First-principles data

According to PBEsol, InScGaAlO$_6$ [No. 146] (remark: doubtful) has a harmonic mean of the directional hole effective masses of 1.887 m0.

At the HSE06 level, neutral Cs$_{\mathrm{K}}$ in ordered Cs$_{0.5}$K$_{0.5}$Cl [No. 11] (calculated in a cell of 32 atoms) shows a calculated widest band gap in the vicinity of the Fermi level of 5.861 eV and a calculated energy gap between occupied and unoccupied states of 5.861 eV.

According to revTPSS, Ga$_{\mathrm{Al}}$ (next to 6 Al, 2 Cu, 2 Mo and 2 Ta) in TaMoCuAl$_5$ [No. 123] (1 in every 20 substituted) (remark: doubtful: it includes the strain energy of another functional's geometry) has a ΔE$_{sub}$ of 0.04 eV.

According to PBE, the (100) surface of LuCoMnSi2 [I-4m2] (3.9 Å film) has a surface energy per unit area of 1.84 J/m2.

At the PBE level, Cs$_3$SnPb$_2$Br$_9$ [No. 164] shows a harmonic mean of the directional hole effective masses of 0.143 m0 and an ω$_{max}$(Γ) of the simulation cell of 156.8 1/cm.

At the PBEsol level, neutral Ge$_{\mathrm{Si}}$ (site 9 of 10) in Ge$_2$Si$_5$ [No. 1] (28-atom supercell, Si-rich conditions) shows a defect formation energy of -0.03 eV.

According to PBE+D3(BJ), the (110) surface plane of aluminium (Al) [No. 225] (7.1 Å thick film) has a mean density of states in a window of roughly ±0.2 eV centred on E$_F$ of 0.419 states/eV per atom.

At the optB88-vdW level, MoSeTe [No. 187] shows a calculated widest band gap in the vicinity of the Fermi level of 0.524 eV and a calculated energy gap between occupied and unoccupied states of 0.524 eV.

At the r2SCAN level, a neutral Zr vacancy in ZrCuSiP [P4/nmm] (32-atom cell, from the pure elements) (remark: doubtful: it includes the strain energy of another functional's geometry) shows a defect formation energy of 4.85 eV.

According to r2SCAN, neutral V$_{\mathrm{Al}}$ (next to 4 P) in Al$_3$P$_2$As [No. 156] (calculated in a cell of 24 atoms) has an average outward displacement of the defect's nearest neighbors of 0.068 Å and a largest atomic shift in the host crystal of 0.084 Å.

At the r2SCAN level, sinoite (disilicon dinitride oxide) shows an average volume per atom of 11.9 Å³ per atom. In experiments on it, the volume is 11.76 Å³/atom (diffraction).

According to r2SCAN, the (001) surface of rock-salt ThN [Fm-3m] (5.1 Å film) has an avg. NN distance r$_{NN}$ of 2.246 Å, a slab thickness between the outermost nuclei of 2.655 Å and a closest atom–atom distance of 2.246 Å.

According to r2SCAN+D3(BJ), neutral Se$_{\mathrm{S}}$ (site 3 of 3) in WMoS$_3$Se [No. 156] (24-atom supercell, referenced to the pure elements) has a defect formation energy of 0.53 eV.

According to r2SCAN, a neutral Al vacancy (site 2 of 2) in Sc3InAl2N6 [C2] (36-atom cell) (remark: doubtful: the moment doesn't fit the electron count, so bands are partly filled on this k-mesh) has a calculated widest band gap in the vicinity of the Fermi level of 1.586 eV and a calculated energy gap between occupied and unoccupied states of 0.000 eV.

According to PBE, rock-salt hafnium(IV) carbide(001) surface [No. 225] (18.6 Å thick film) has a surface energy per unit area of 1.72 J/m2. Experiment gives HfC (phase not stated) a mean surface energy of 2.13 J/m² (1723 K, multiphase equilibrium).

At the r2SCAN level, alpha-cristobalite GeO2 [P41212] shows a ΔH$_f$ of -1.77 eV/atom. In experiments on GeO2 (phase not stated), the formation enthalpy is -131.7 kcal/mol (298 K).

At the PBE level, the (010) surface of ZrP2 [Pnma] (3.5 Å film) shows a work function φ of 4.20 eV.

According to r2SCAN, the (11-20) surface of Al2NP [P3m1] (7.0 Å film) has an avg. NN distance r$_{NN}$ of 1.956 Å, a slab thickness between the outermost nuclei of 6.316 Å and a closest atom–atom distance of 1.799 Å.

At the PBE+D3(BJ) level, a 2D sheet of Hf$_2$ZrS$_6$ [No. 162] (N = 4 layers) shows an avg. NN distance r$_{NN}$ of 2.539 Å, a thickness t measured between outermost atomic centres of 20.16 Å and an average spacing between neighboring layers of 5.748 Å.

According to PET-OMat-S (machine-learned potential), Ni$_5$Pd$_3$Si$_2$Ge$_6$ [No. 6] has a polycrystalline shear modulus in the Voigt-Reuss-Hill approximation of 46.37 GPa, an aggregate Young's modulus Y (VRH) of 124.6 GPa, an ω$_{max}$(Γ) of the simulation cell of 319.4 1/cm, a ΔE$_{mix}$ vs. P21/m Pd$_4$SiGe$_3$ and P21/m Ni$_4$SiGe$_3$ of 26.16 meV atom⁻¹, a Voigt-Reuss-Hill Poisson ratio ν$_{VRH}$ of 0.343 and a longitudinal sound velocity v$_l$ (polycrystalline) of 4.944 km s⁻¹.

At the HSE06 level, the (100) surface plane of manganese(II) selenite (MnSeO$_3$) [No. 62] (9.0 Å thick film) (remark: not the ground state) shows a maximum atom-resolved spin moment of 4.608 μ_B.

At the r2SCAN+D3(BJ) level, neutral V$_{\mathrm{Sc}}$ (site 2 of 2) in Sc$_2$YInAl$_2$N$_6$ [No. 1] (calculated in a cell of 36 atoms) shows a net magnetic moment of the simulation cell (spin only) of 3 μ_B and a maximum atom-resolved spin moment of 0.578 μ_B.

At the PBE level, rock-salt tantalum(IV) carbide(110) surface [No. 225] (11.1 Å thick film) shows a mean density of states in a window of roughly ±0.2 eV centred on E$_F$ of 0.374 states/eV per atom.

At the PBEsol level, MgAlB$_4$ [No. 71] shows a ΔH$_f$ of -0.13 eV/atom.

According to PET-MAD-S 1.6 (machine-learned potential), Li$_4$AgCl$_3$Br$_2$ [No. 71] has a θ$_D$ from elastic constants of 254.3 K.

At the HSE06@PBE level, Cs$_4$CdAsP(11-20) surface [No. 160] (12.4 Å thick film) shows a VBM depth below vacuum of 2.60 eV.

According to PBEsol, neutral V$_{\mathrm{Sr}}$ in Sr$_2$BN$_2$Br [No. 166] (calculated in a cell of 24 atoms) has a net magnetic moment of the simulation cell (spin only) of 2.001 μ_B and a maximum atom-resolved spin moment of 0.308 μ_B.

At the PBE level, SnSi5 [P3m1] shows an average volume per atom of 22.8 Å³ per atom.

At the PBEsol level, wurtzite boron nitride(11-20) surface (3.8 Å thick film) shows a CBM depth below vacuum of 4.14 eV. When BN (cubic, F-43m) is measured, the electron affinity is -0.3 eV.

At the MACE-MPA-0+D3(BJ) (machine-learned potential) level, a neutral Na vacancy (site 2 of 3) in Na5ReO6 [C2/m] (36-atom cell, from the pure elements) shows a defect formation energy of 3.24 eV.

At the rev-vdW-DF2 level, neutral V$_{\mathrm{Al}}$ (4-fold site) in RuCuAl$_4$ [No. 166] (calculated in a cell of 24 atoms) shows a mean density of states in a window of roughly ±0.4 eV centred on E$_F$ of 0.448 states/eV per atom.

According to PBEsol, cubic Laves phase ZrNi$_2$ has a lattice parameter along the a axis of 6.874 Å. In experiments on ZrNi2 (Fd-3m), a = 6.925 Å (diffraction).